hexagonal N22Nb3Si8Ti2W5 (space group P-6m2)
functional: r2SCAN
D_calc: 7.30 g/cm3
energy above the lowest-energy combination of other phases: 34 meV atom⁻¹
cohesive energy: 6.44 eV per atom
density of states at the Fermi energy: 0.10 per eV per atom

ZrNbO3N (space group P21)
functional: HSE06
formation energy: -2.7 eV per atom

orthorhombic CuKO2 (space group Cmcm), temperature: 300
functional: r2SCAN+U
r²SCAN+U Boltzmann transport lattice thermal conductivity κ_lat along [001] at 300 K: 13.20 W m⁻¹ K⁻¹

orthorhombic AuP3Si2 (space group Cmc2_1), gap: own, wavelength: 1310, thickness: 500
functional: r2SCAN with independent particles and HSEsol's gap, at long wavelengths
long-wavelength refractive index (IPA): 3.64
Δn(ω→0) in the IPA: 0.129

tetragonal Al2BeO6Si (space group P4_2/nmc)
functional: HSE06
computed minimum direct band gap: 7.88 eV

hexagonal B4MgSc (space group P6/mmm)
functional: r2SCAN
line resistivity at 8 nm linewidth and 300 K (square cross-section, r2SCAN): 24.7 μΩ-cm

ZnSc6N4 (space group I4/mmm), (110) surface
functional: r2SCAN
surface formation energy: 1.2 J m-2

hexagonal CdPrRbS3 (space group P6_3mc), carriers: electrons
functional: PBEsol, with HSE06's band energies
relative contribution of acoustic phonons to the resistivity for conduction electrons, to the nearest 5 per cent: 0.00 %
electron density-of-states effective mass (HSE06): 0.29 m0

orthorhombic As2Ga3GeSb(110) slab (space group Imm2)
functional: r2SCAN+rVV10
surface formation energy: 0.9 J m-2

CeAl (space group Pm-3m)
functional: r2SCAN
maximum atomic magnetic moment μ_max: 0.90 μ_B
saturation magnetic polarisation J_s: 0.00 T
modulus of the electron spin polarization P(E_F): 0.00 %
energetic preference for ferromagnetism over the lowest-lying alternative ordering: -16 meV per magnetic atom
lab value: CeAl (Cmcm): ordered moment 1.72 μB (for Ce, by neutron scattering, on a polycrystal), saturation moment per atom 0.8 μB (in a saturating field, 2 K, magnetisation at 140 kOe)

tetragonal AlNaTe4Zn2(101) slab (space group I-42m)
functional: r2SCAN+rVV10
remark: may be polar
surface formation energy: 0.5 J m-2

monoclinic Mo2O7Si2 (space group P2_1/c)
functional: r2SCAN+U
r²SCAN+U fraction of the positive part of CTE(300 K) compensated by modes with γ_i < 0: 21 %
r2SCAN+U full-QHA orientation-averaged linear expansion coefficient α_L(300 K): 2.3 10⁻⁶/K
thermoelastic relaxation strength at 300 K (r2SCAN+U): 0.99 parts per thousand

beta-MnO2 (space group P42/mnm), gap: G0W0, wavelength: 365, period: 100, width: 30, height: 150
functional: r2SCAN+U with the gap of VASP's G₀W₀@r2SCAN, with independent particles
film refractive index at 365 nm: 3.68
Im(ñ) of the film at 365 nm: 1.79

ScSbO3 (space group R-3)
functional: HSE06
computed minimum direct band gap: 4.86 eV

orthorhombic Al7GeMgSc3 (space group Pmmm)
functional: r2SCAN
V/N: 17 A^3/atom

TbBeGe (space group P63/mmc)
functional: r2SCAN
formation energy: -0.8 eV per atom

orthorhombic N4TiZr2 (space group Pnma)
functional: HSEsol
computed minimum direct band gap: 1.84 eV
bandgap calculated with spin–orbit coupling (SOC): 1.80 eV
D_calc: 6.04 g/cm3
energy above the lowest-energy combination of other phases: 59 meV atom⁻¹

tetragonal Al2GaTa (space group I4/mmm)
functional: PBEsol
magnetic moment: 0.0 Bohr magnetons per atom

Li2PdH3 (space group Cmmm)
functional: r2SCAN
shear modulus of elasticity: 47 GPa
elastic modulus: 117 GPa

Co3Be3SiB2 (space group P-62m)
functional: PBEsol
formation energy: -0.3 eV per atom

tetragonal Cd2InNaS4 (space group I-42m)
functional: r2SCAN
D_calc: 3.92 g/cm3
energy above the lowest-energy combination of other phases: 31 meV atom⁻¹
cohesive energy: 3.11 eV per atom

tetragonal CdI4Zn(112) slab (space group I4_1cd)
functional: r2SCAN
surface formation energy: 0.1 J m-2

orthorhombic O8PdRe2 (space group C222_1)
functional: HSE06
computed minimum direct band gap: 3.04 eV

Ga2MoN4 (space group R-3)
functional: DD-r2SCANH with spin-orbit coupling
computed band gap E_g: 3.3 eV

orthorhombic BaCsLaTe7 (space group Cmcm)
functional: r2SCAN
width of the hyperbolic energy window: 2.39 eV
CIELAB chroma C*_ab: 23
lightness L*: 83
colour coordinate a*: -4
b* value: 22
lowest plasma energy ħω_p over all polarisations: 0.01 eV

Ba2BiNbO6 (space group R-3)
functional: HSE06
formation energy: -2.5 eV per atom

orthorhombic AsCd2InS2 (space group Cmc2_1)
functional: HSE06
computed minimum direct band gap: 0.96 eV
D_calc: 4.99 g/cm3

monoclinic B3V (space group C2/m), spin-orbit: if heavy
functional: isotropic Eliashberg theory in r2SCAN
superconducting transition temperature from isotropic Eliashberg theory: 0.0 K

HgIn2Se2 (space group P-3m1)
functional: r2SCAN+rVV10
V/N: 30 A^3/atom

cubic CdHgTe2(331) slab (space group F-43m)
functional: r2SCAN+rVV10
surface formation energy: 0.4 J m-2

rhombohedral O9Te3W (space group R-3)
functional: r2SCAN+rVV10
D_calc: 6.52 g/cm3
cohesive energy: 4.67 eV per atom

rhombohedral O3SbY (space group R-3)
functional: HSE06
computed minimum direct band gap: 5.02 eV
bandgap calculated with spin–orbit coupling (SOC): 4.74 eV
D_calc: 3.30 g/cm3
energy above the lowest-energy combination of other phases: 139 meV atom⁻¹